Calculated properties

| crystal | space group | system | functional | result | experimental value |
|---|---|---|---|---|---|
| Al₆P₅As | P4̄m2, No. 115 | +0.8% [001] uniaxial strain | GFN1-xTB (tight binding) | atomic volume 21.5 Å3/atom | - |
| RuPt2Al4 | R-3m | - | PET-OMAD-S (machine-learned potential) | lowest zone-center optical phonon frequency (negative if imaginary) 96.70 cm^-1 | - |
| Cd₄BeS₂Se₃ | Imm2, No. 44 | - | r2SCAN meta-GGA | density ρ 5.081 g/cm^3; nearest-neighbor distance averaged over all atoms 2.489 Å; a-axis length 4.049 Å; cell length b 4.087 Å; c-axis length 30.00 Å; Be-site bond length averaged over the 4 nearest neighbours 2.294 Å | - |
| YFr₃F₆ | I4/m, No. 87 | - | r2SCAN meta-GGA | density ρ 5.836 g/cm^3; nearest-neighbor distance averaged over all atoms 2.441 Å; a-axis length 6.951 Å; c-axis length 10.27 Å; Y-site bond length averaged over the 6 nearest neighbours 2.177 Å | - |
| AlWS₄ | P2₁/c, No. 14 | - | DFT (PBEsol) | average DOS within approximately ±0.4 eV of the Fermi level 0.434 states/eV per atom; shear modulus (VRH average) 55.33 GPa; Hill-averaged Young's modulus 134.8 GPa; highest Γ-point phonon frequency of the simulation cell 449.4 cm^-1; Poisson's ratio (Voigt–Reuss–Hill average) 0.218; polycrystalline longitudinal sound velocity 5.381 km s⁻¹ | - |
| MgGeN₂ | P3m1, No. 156 | - | PET-OMAD-S (machine-learned potential) | elastic stiffness coefficient c44 48.55 GPa; Poisson's ratio (Voigt–Reuss–Hill average) 0.294; polycrystalline longitudinal sound velocity 7.176 km s⁻¹; transverse wave speed cT in a polycrystalline solid 3.876 km s⁻¹; θD from the mean sound velocity 562.8 K | - |
| Au₂KP₂ | I4/mmm, No. 139 | - | rVV10 | ΔHf -0.17 eV per atom | - |
| In₂Mg₂S₂Se₃ | P3̄m1, No. 164 | - | PET-OMat-S+D3(BJ) (machine-learned potential) | B0 35 GPa | - |
| 4H-Cu | P63/mmc | - | EAM (force field) | ΔE vs. FCC 3.93 meV/atom | - |
| ZnMg₂O₃ | P4/nmm, No. 129 | - | HSE06 hybrid DFT | theoretical band gap 4.11 eV | - |
| Bi₂Sc₃Se | Immm, No. 71 | - | HSEsol | atomic volume 23.9 Å3/atom | - |
| Hf2ZrSeTe5 | P3m1 | - | r²SCAN+rVV10 | average DOS within approximately ±0.2 eV of the Fermi level 0.178 states/eV per atom | - |
| NiRuP | P6̄2m, No. 189 | - | MACE-MPA-0 (machine-learned potential) | B0 234 GPa | - |
| CaRbCsCl₄ | I4mm, No. 107 | (001) biaxial strain, ε∥ = +2.4%, ε⊥ = 0 | HSE06 hybrid DFT | theoretical smallest valence-to-conduction band gap at the same k-point 6.279 eV | - |
| AuCuBa₂ | P6₃/mmc, No. 194 | -0.75% [11̄00] uniaxial strain | r2SCAN meta-GGA | atomic volume 38.2 Å3/atom | - |
| Ga₃RuSc₃Ge₂ | P6̄2m, No. 189 | - | r2SCAN meta-GGA | ΔHf -0.78 eV per atom | - |
| baddeleyite-type TaNO | - | - | PET-OMAD-S (machine-learned potential) | shear modulus (VRH average) 131.5 GPa; Hill-averaged Young's modulus 340.9 GPa; Poisson's ratio (Voigt–Reuss–Hill average) 0.297; polycrystalline longitudinal sound velocity 6.419 km s⁻¹; transverse wave speed cT in a polycrystalline solid 3.451 km s⁻¹; θD from the mean sound velocity 522.6 K | - |
| VCs₃O₄ | I4̄2m, No. 121 | - | r2SCAN meta-GGA | lowest zone-center optical phonon frequency (negative if imaginary) -33.59 cm^-1; mean clamped-ion dielectric constant 2.824; orientationally averaged refractive index in the long-wavelength limit 1.680; birefringence (ne − no) 0.001 | - |
| ZnCdMg₂Te₄ | Cm, No. 8 | - | BEEF-vdW | B0 34 GPa | - |
| Sr2AgMg | Amm2 | - | r2SCAN meta-GGA | ΔHf -0.14 eV per atom | - |
| AgTiZr | I4mm, No. 107 | +2% [100] uniaxial strain | HSE06 hybrid DFT | average DOS within approximately ±0.2 eV of the Fermi level 0.351 states/eV per atom; Fermi-surface average of vF 5.082 10⁵ m/s; elastic strain energy 2.671 meV/atom; uniaxial stress (tension positive) 2.346 GPa | - |
| SC16 GaAs | Pa-3 | +1.5% biaxial strain in the (111) plane | r2SCAN meta-GGA | atomic volume 21.6 Å3/atom | unstrained GaAs (F-43m): volume 22.59 Å³/atom (diffraction) |
| LaCsSeTe | R3m, No. 160 | - | DFT (PBEsol) | elastic stiffness coefficient c13 20.22 GPa; elastic stiffness coefficient c33 51.73 GPa; elastic stiffness coefficient c44 18.36 GPa; Poisson's ratio (Voigt–Reuss–Hill average) 0.270; polycrystalline longitudinal sound velocity 3.168 km s⁻¹; transverse wave speed cT in a polycrystalline solid 1.778 km s⁻¹ | - |
| PtK₂S₂ | Immm, No. 71 | - | r2SCAN meta-GGA | atomic volume 24.2 Å3/atom | volume 23.82 Å³/atom (diffraction) |